First-principles data

Q: What does PET-OMAD-S (machine-learned potential) give for orthorhombic B$_7$N$_8$Sc in Imm2, orthorhombic (remark: doubtful: it includes the strain energy of another functional's geometry)?
A: The formation energy is -0.8 eV atom⁻¹.

Task: estimate the vdW-DF-C09 result for tetragonal MgSe$_3$Ti in P4mm, tetragonal.
Answer: formation energy -0.8 eV atom⁻¹

Q: What does DFT-PBE give for trigonal GeSi in P$\bar{3}$m1, trigonal?
A: The formation energy is 0.0 eV atom⁻¹.

In the lab, Ta2O5 (phase not stated) shows a formation enthalpy of -2100 kJ/mol (298 K).
Task: estimate the DFT (LDA) result for orthorhombic ditantalum pentoxide in Pbam, orthorhombic (remark: doubtful: it includes the strain energy of another functional's geometry).
Answer: formation energy -3.0 eV atom⁻¹

Experiment gives ZrSiO4 (I41/amd) a formation enthalpy of -2024 kJ/mol (298 K, NIST-JANAF thermochemical tables).
Task: estimate the SevenNet-0 (machine-learned potential) result for ZrSiO4 in Pmc21.
Answer: formation energy -2.8 eV atom⁻¹

Task: estimate the AM05 result for B2 TiZn.
Answer: formation energy -0.2 eV atom⁻¹

Task: estimate the TPSS result for tetragonal InLaMgO$_4$ in I4mm, tetragonal (remark: doubtful: it includes the strain energy of another functional's geometry).
Answer: formation energy -2.4 eV atom⁻¹

Q: What does DFT-PBE give for orthorhombic CaO$_6$Ru$_2$Sr in Imm2, orthorhombic?
A: The formation energy is -1.8 eV atom⁻¹.

Task: estimate the PBE+D3(BJ) result for trigonal S$_2$Se$_2$SnZr in P3m1, trigonal.
Answer: formation energy -1.0 eV atom⁻¹

Task: estimate the DFT-PBE result for cubic Lu$_3$Sb$_4$V$_3$ in I$\bar{4}$3d, cubic.
Answer: formation energy -0.2 eV atom⁻¹

Q: What does DFT-PBE give for orthorhombic Cu$_6$GaSn in Pmm2, orthorhombic (remark: doubtful: it includes the strain energy of another functional's geometry)?
A: The formation energy is 0.0 eV atom⁻¹.

Task: estimate the PW91 result for monoclinic HfMo$_4$N$_6$Zr in C2/m, monoclinic.
Answer: formation energy -0.9 eV atom⁻¹

Task: estimate the SevenNet-0 (machine-learned potential) result for Li7ZrO6 in R3.
Answer: formation energy -2.1 eV atom⁻¹

Q: What does optB86b-vdW give for Hf2WC3 in I4/mmm?
A: The formation energy is -0.7 eV atom⁻¹.

Q: What does DFT-PBEsol give for rhombohedral GaLi$_2$Sr in R$\bar{3}$m, rhombohedral?
A: The formation energy is -0.2 eV atom⁻¹.

Task: estimate the DFT-PBE result for monoclinic AgAuK$_4$P$_2$ in Cm, monoclinic (remark: doubtful: it includes the strain energy of another functional's geometry).
Answer: formation energy -0.4 eV atom⁻¹

Q: What does DFT-PBE give for monoclinic Ge$_2$O$_8$SiSn in C2, monoclinic (remark: doubtful: it includes the strain energy of another functional's geometry)?
A: The formation energy is -1.8 eV atom⁻¹.

Q: What does SevenNet-l3i5 (machine-learned potential) give for tetragonal FeMnTa$_2$ in P4/mmm, tetragonal?
A: The formation energy is -0.2 eV atom⁻¹.

Task: estimate the DFT-PBEsol result for tetragonal O$_6$SnSr$_2$Ti in P4/mmm, tetragonal (remark: doubtful: it includes the strain energy of another functional's geometry).
Answer: formation energy -2.7 eV atom⁻¹

Task: estimate the DFT-r2SCAN result for orthorhombic O$_4$TiW in Pmn2$_1$, orthorhombic (remark: doubtful: it includes the strain energy of another functional's geometry).
Answer: formation energy -2.6 eV atom⁻¹

Q: What does SevenNet-l3i5 (machine-learned potential) give for monoclinic B$_8$CoMn in P2/m, monoclinic?
A: The formation energy is -0.3 eV atom⁻¹.

Q: What does DFT-r2SCAN give for Ti2NiCu in P21/m?
A: The formation energy is -0.2 eV atom⁻¹.

Q: What does DFT (LDA) give for hexagonal P$_6$Ta$_5$ in P6$_3$/mcm, hexagonal (remark: doubtful: it includes the strain energy of another functional's geometry)?
A: The formation energy is -0.6 eV atom⁻¹.

Q: What does DFT-r2SCAN give for BaSnS3 in P3m1 (remark: doubtful: it includes the strain energy of another functional's geometry)?
A: The formation energy is -0.9 eV atom⁻¹.